Task: estimate the r2SCAN+D3(BJ) result for In$_3$GaSe$_4$I$_4$ [P1, triclinic].
Answer: density 5.013 g cm⁻³, average nearest-neighbor distance 2.579 Å, cell length a 7.954 Å, cell length b 8.025 Å, cell length c 8.211 Å and mean Ga–neighbor distance (4 nearest neighbors) 2.484 Å

Q: What does DFT (PBEsol) give for ordered GaP$_{0.2}$As$_{0.8}$ [I-4m2, tetragonal]?
A: The average electron effective mass is 0.04 m_e.

Q: What does rVV10 give for BiSb$_3$S$_6$ [Pm, monoclinic]?
A: The mean first-shell distance at the S site is 2.861 Å.

Task: estimate the DFT-LDA result for Ti$_2$HgCl$_4$ [C2/m, monoclinic].
Answer: modulus of rigidity (Hill average) 14.59 GPa, E$_{VRH}$ 36.97 GPa, polycrystalline Poisson's ratio ν (Hill average) 0.267, longitudinal wave velocity of the polycrystalline aggregate 3.142 km s⁻¹ and polycrystalline transverse sound velocity 1.772 km s⁻¹

Q: What does hybrid DFT (HSE06) give for RuAgCu$_2$ [Pmm2, orthorhombic]?
A: The average volume per atom is 13.8 Å³ per atom.

Task: estimate the LC-ωPBE result for LuInS$_2$ [P6$_3$/mmc, hexagonal] (using the ScInS$_2$ cell parameters).
Answer: theoretical E$_g$^dir 6.242 eV

Q: What does DFT (r2SCAN) give for CsTlCu$_2$Br$_3$Cl [P1, triclinic] (under biaxial strain of -2.4% in the (001) plane)?
A: The cell length a is 6.589 Å, the cell length b is 6.881 Å, the cell length c is 7.265 Å, the density is 4.582 g cm⁻³, the average nearest-neighbor distance is 2.470 Å and the out-of-plane strain normal to (001) is 3.072 %.

Q: What does SevenNet-l3i5 (machine-learned potential) give for PrSeF [P4/nmm]?
A: The lowest ω$_{opt}$(Γ) (< 0 if imaginary) is 77.30 cm⁻¹.

Task: estimate the MACE-MPA-0 (machine-learned potential) result for ZrCu2Al [P63/mmc].
Answer: C44 60.97 GPa, polycrystalline Poisson's ratio ν (Hill average) 0.294, longitudinal wave velocity of the polycrystalline aggregate 5.686 km s⁻¹, polycrystalline transverse sound velocity 3.070 km s⁻¹ and elastic Debye temperature θ$_D$ 408.0 K

Task: estimate the HISS result for HfZrNb$_2$V$_4$Ge$_4$ [I4mm, tetragonal].
Answer: average volume per atom 15.6 Å³ per atom

Q: What does PBEsol+DMFT give for LaNiN$_2$ [P4/mmm, tetragonal]?
A: The highest long-lived on-site d-electron moment in the paramagnetic (PM) phase is 0.049 μB, the maximum short-time (τ = 0) d-shell moment is 0.967 μB and the quasi-particle mass in units of the bare band mass is 1.069.

Q: What does r2SCAN+rVV10 give for L12 VNi$_3$?
A: The average volume per atom is 10.9 Å³ per atom.
Experimentally, VNi3 (I4/mmm) has a volume of 11.31 Å³/atom (diffraction).

Task: estimate the DFT (PBEsol) result for Mg$_2$AgInSe$_4$ [Cm, monoclinic].
Answer: E$_f$ -0.77 eV atom⁻¹

Q: What does DFT (PBEsol) give for InAl$_6$P$_7$ [Imm2, orthorhombic]?
A: The m$_h$* (harmonic average over directions) is 0.440 m_e, the modulus of rigidity (Hill average) is 43.46 GPa, the E$_{VRH}$ is 111.2 GPa, the polycrystalline Poisson's ratio ν (Hill average) is 0.279 and the hardness (Vickers, empirical estimate) is 6.563 GPa.

Task: estimate the LAK result for CuAlSTe [I2$_1$2$_1$2$_1$, orthorhombic] (remark: doubtful: it includes the strain energy of another functional's geometry).
Answer: E$_f$ -0.64 eV atom⁻¹

Task: estimate the SevenNet-0 (machine-learned potential) result for Zr$_4$TiNbN$_6$ [P3m1, trigonal].
Answer: C44 127.8 GPa, polycrystalline Poisson's ratio ν (Hill average) 0.344, longitudinal wave velocity of the polycrystalline aggregate 7.407 km s⁻¹, polycrystalline transverse sound velocity 3.610 km s⁻¹ and elastic Debye temperature θ$_D$ 532.6 K